{"compound": "Mg2AsP7", "space_group": "P1", "system": "-2% biaxial strain in the (001) plane", "method": "PET-MAD-S 1.6 (machine-learned potential)", "volume [Å³ per atom]": 19.6}
{"compound": "B2 VRu", "space_group": "Pm-3m", "system": "+3% uniaxial strain along [111]", "method": "DFT (LDA)", "volume [Å³ per atom]": 12.9, "expt.": "unstrained VRu (Pm-3m): volume 13.50 Å³/atom (diffraction)"}
{"compound": "Zr3FeZn2", "space_group": "P4/mmm", "method": "DFT-r2SCAN", "volume [Å³ per atom]": 17.8}
{"compound": "Zr2PdSb3", "space_group": "P-4m2", "method": "DFT-r2SCAN", "volume [Å³ per atom]": 22.5}
{"compound": "orthorhombic In3GaAs4", "space_group": "Pmm2", "method": "DFT-PBEsol", "volume [Å³ per atom]": 26.7}
{"compound": "tetragonal MoNb3C2N2", "space_group": "P4/mmm", "method": "DFT-r2SCAN", "volume [Å³ per atom]": 10.8}
{"compound": "BaRhSi3", "space_group": "Fmm2", "method": "DFT-r2SCAN", "volume [Å³ per atom]": 19.4}
{"compound": "tetragonal Ag3Cu", "space_group": "P4/mmm", "method": "DFT-r2SCAN", "volume [Å³ per atom]": 15.8}
{"compound": "trigonal TaTiN", "space_group": "P31m", "method": "MACE-MPA-0 (machine-learned potential)", "volume [Å³ per atom]": 12.9}
{"compound": "orthorhombic TiPdGe", "space_group": "Pnma", "method": "DFT (LDA)", "volume [Å³ per atom]": 14.8, "expt.": "TiPdGe (P-62m): volume 15.52 Å³/atom (293 K, diffraction)"}
{"compound": "orthorhombic YSeI", "space_group": "Pmmn", "method": "DFT (LDA)", "volume [Å³ per atom]": 32.8}
{"compound": "trigonal GaAl3AsP3", "space_group": "P3m1", "method": "DFT-HSE06", "volume [Å³ per atom]": 21.1}
{"compound": "tetragonal ZrGeSb", "space_group": "P4/nmm", "system": "ε_[001] = +2%, uniaxial", "method": "SevenNet-l3i5 (machine-learned potential)", "volume [Å³ per atom]": 21.6}
{"compound": "monoclinic BaSrGeSe4", "space_group": "Pm", "method": "DFT (LDA)", "volume [Å³ per atom]": 27.9}
{"compound": "hexagonal Y3AgAl3Si2", "space_group": "P-62m", "method": "PET-OMat-S (machine-learned potential)", "volume [Å³ per atom]": 20.0}
{"compound": "tetragonal Mg2AgGaTe4", "space_group": "I-42m", "method": "DFT-HSE06", "volume [Å³ per atom]": 32.3}
{"compound": "monoclinic AsS2", "space_group": "C2", "method": "r2SCAN+D3(BJ)", "volume [Å³ per atom]": 23.5}
{"compound": "orthorhombic MoPt3", "space_group": "Pmmn", "system": "ε_biax = -1.6% in the (100) plane", "method": "MEAM (force field)", "volume [Å³ per atom]": 14.7}
{"compound": "cubic CdPd2Cu", "space_group": "Fm-3m", "method": "AM05", "volume [Å³ per atom]": 14.8}
{"compound": "monoclinic Ag2B2S3Se", "space_group": "C2", "method": "DFT-r2SCAN", "volume [Å³ per atom]": 16.8}
{"compound": "tetragonal IrCuAl4", "space_group": "P4/mcc", "method": "DFT-r2SCAN", "volume [Å³ per atom]": 15.5}
{"compound": "orthorhombic TaNi5", "space_group": "Cmmm", "method": "EAM (force field)", "volume [Å³ per atom]": 11.6}
{"compound": "hexagonal BeO", "space_group": "P63/m", "method": "DFT-r2SCAN", "volume [Å³ per atom]": 8.1, "expt.": "BeO (P63mc): volume 6.90 Å³/atom (diffraction)"}
{"compound": "hexagonal Ga2TeS", "space_group": "P63mc", "system": "at p = 1 GPa", "method": "PET-OMat-S+D3(BJ) (machine-learned potential)", "volume [Å³ per atom]": 24.9}
{"compound": "rhombohedral Sr2PdPt", "space_group": "R3m", "method": "WC", "volume [Å³ per atom]": 31.6}
{"compound": "trigonal HgZn5S3Se3", "space_group": "P3m1", "method": "PET-OMat-S (machine-learned potential)", "volume [Å³ per atom]": 23.0}
{"compound": "monoclinic KNaLi2Be4Sb4", "space_group": "C2/m", "method": "DFT-r2SCAN", "remark": "doubtful: this method may have relaxed the cell to another structure than the given one", "volume [Å³ per atom]": 21.4}
{"compound": "tetragonal CuGaO2", "space_group": "I-42d", "method": "mBEEF", "volume [Å³ per atom]": 11.9, "expt.": "CuGaO2 (R-3m): volume 11.32 Å³/atom (diffraction)"}
{"compound": "AgInGeSe4", "space_group": "I-4", "method": "MACE-MPA-0 (machine-learned potential)", "volume [Å³ per atom]": 27.6}
{"compound": "cubic V4SnTe8", "space_group": "F-43m", "method": "DFT-r2SCAN", "remark": "doubtful", "volume [Å³ per atom]": 28.3}
{"compound": "monoclinic Sb3AlN3As", "space_group": "Pm", "method": "DFT-r2SCAN", "volume [Å³ per atom]": 19.0}
{"compound": "Ag2HgGeTe4", "space_group": "I-42m", "method": "rev-vdW-DF2", "volume [Å³ per atom]": 33.7}